[r²SCAN+D3(BJ)] InAs, -0.8% biaxial strain parallel to (001) (remark: without LO-TO splitting): highest zone-center phonon frequency = 217 cm⁻¹ [observed: unstrained InAs (F-43m): highest zone-centre phonon = 217 cm⁻¹ (at room temperature, by Raman scattering)]
[optB88-vdW] ReMoW2S8 (Imm2), uniaxial strain ∥ [100]: -3.6%: volume = 18.1 Å³ per atom
[PBE+D3(BJ)] HfCl4 (P2/c), +1% uniaxial strain along [001], other dimensions held: energy relative to the unstrained cell = -0.158 meV/atom, uniaxial stress, positive in tension = 0.393 GPa
[DFT-LDA] Cu3GeSe4, 2D sheet, cell parameters taken from Sn3GeSe4 (remark: doubtful): work function = 5.81 eV
[DFT (PBEsol)] B2AsSb (R3m): volume = 15.7 Å³ per atom
[DFT (PBEsol)] GaSrLiP2 (I-4m2), uniaxial strain ∥ [110]: -1% (remark: without LO-TO splitting): highest zone-center phonon frequency = 453 cm⁻¹
[DFT (PBEsol)] Mn3Zn2O5 (I4/mmm): volume = 10.2 Å³ per atom
[DFT (PBEsol)] Al2ZnS4, 2D sheet: ionization potential = 5.09 eV
[DFT (PBEsol)] Ni3Pt2Co (Cm): density of states within about 0.2 eV of the Fermi level = 1.283 states/eV per atom, spin polarisation near the Fermi level = -67.09 %, largest spin moment on one atom = 1.865 μB
[DFT (PBEsol)] LaYSc2O6 (P4/mmm): density = 5.386 g/cm³, mean distance to the nearest neighbour = 2.161 Å, lattice constant a = 5.651 Å, lattice constant c = 3.994 Å, mean distance from the Sc site to its 6 nearest neighbours = 1.998 Å
[DFT (PBEsol)] Ru2FeTa (Fm-3m): formation energy = -0.14 eV per atom
[PET-OMat-S (machine-learned potential)] In2GaN3 (Pm), -2.4% uniaxial strain along [010]: energy relative to the unstrained cell = 4.845 meV/atom, uniaxial stress, positive in tension = -4.498 GPa